AlGaIn₂P₄ (No. 6), substitutional As on the P site (site 3 of 8), substituted fraction x = 1/16
functional: DFT (PBEsol)
calculated largest energy gap near the Fermi level: 1.140 eV
calculated energy gap between occupied and unoccupied states: 1.140 eV
lab value: undoped Al0.25Ga0.25In0.5P (alloy, F-43m): band gap = 2.25 eV (disordered alloy, at direct-indirect crossover composition)

Mg₃N₂ (No. 194)
functional: DFT-LDA
calculated largest energy gap near the Fermi level: 1.352 eV
calculated energy gap between occupied and unoccupied states: 1.352 eV
lab value: Mg3N2 (Ia-3): band gap = 2.8 eV

Br₃Hg₂Te (No. 14)
functional: GW (G₀W₀@r2SCAN)
calculated largest energy gap near the Fermi level: 2.967 eV
calculated energy gap between occupied and unoccupied states: 2.967 eV
lab value: band gap = 2.03 eV (optical absorption edge)

ordered AlP₀.₂Sb₀.₈ (No. 160), substitutional Zn on the Al site (site 1 of 5), substituted fraction x = 1/20
functional: DFT-LDA
calculated largest energy gap near the Fermi level: 0.556 eV
calculated energy gap between occupied and unoccupied states: 0.000 eV

LaOS (No. 64)
functional: HSE06 hybrid DFT
calculated largest energy gap near the Fermi level: 2.485 eV
calculated energy gap between occupied and unoccupied states: 2.485 eV
lab value: band gap = 2.56 eV (powder, diffuse reflectance)

chalcopyrite P₂SiZn (No. 122), substitutional Sn on the Si site, 25% Sn-doped
functional: GW (G₀W₀@r2SCAN)
calculated largest energy gap near the Fermi level: 1.942 eV
calculated energy gap between occupied and unoccupied states: 1.942 eV
lab value: P2SiZn (chalcopyrite, I-42d): band gap = 2.13 eV (300 K, pseudodirect, undoped)

Br₆CaCsIn (No. 149), substitutional K on the Cs site, substituted fraction x = 1/6
functional: HSE06 hybrid DFT
calculated largest energy gap near the Fermi level: 4.079 eV
calculated energy gap between occupied and unoccupied states: 4.079 eV

O₂Si (No. 15), substitutional Br on the O site (site 1 of 3), 2.78% Br-doped
functional: HISS
calculated largest energy gap near the Fermi level: 3.479 eV
calculated energy gap between occupied and unoccupied states: 3.456 eV
net spin magnetisation per cell: 1 μ_B
maximum spin magnetic moment on a single atom: 0.140 μ_B
lab value: undoped O2Si (phase not stated): band gap = 9.0 eV (indirect)